* Mn6Fe3Co2Ni in Cm, +1% biaxial strain in the (001) plane: PET-OMAD-S (machine-learned potential) energy relative to the unstrained cell 3.016 meV/atom, mean in-plane stress, positive in tension 4.717 GPa
* orthorhombic Mg₃S₂Se in Imm2: PET-OMAD-S+D3(BJ) (machine-learned potential) energy relative to the Cc order 0.171 meV/atom
* rhombohedral Ag₄Co₃IrTe₈ in R3̄m: r2SCAN-L density of states within about 0.4 eV of the Fermi level 0.310 states/eV per atom
* CoPd4Ni2Cu in P4mm, +1% biaxial strain in the (001) plane: SevenNet-0 (machine-learned potential) volume 13.5 Å³/atom
* orthorhombic C₂H₃P in Cmc2₁, at p = 4.5 GPa: HSE06+D3 computed band gap 3.43 eV
* Ruddlesden–Popper Li₂SrNb₂O₇ in I4/mmm: HSE06 lattice constant a 3.937 Å, lattice constant c 18.16 Å, density 4.713 g/cm³, mean distance to the nearest neighbour 2.023 Å, shortest distance from Li to its first shell of neighbours 2.056 Å, longest distance from Li to its first shell of neighbours 2.056 Å [experiment: a = 3.958, c = 18.011 Å (diffraction)]
* orthorhombic Mn₅Ga₆ in Immm: r2SCAN density of states within about 0.4 eV of the Fermi level 0.475 states/eV per atom, spin polarisation near the Fermi level -25.61 %, largest spin moment on one atom 3.443 μB
* cubic Ca₂ScBiO₆ in Fm3̄m: MACE-MPA-0 (machine-learned potential) formation energy -2.41 eV/atom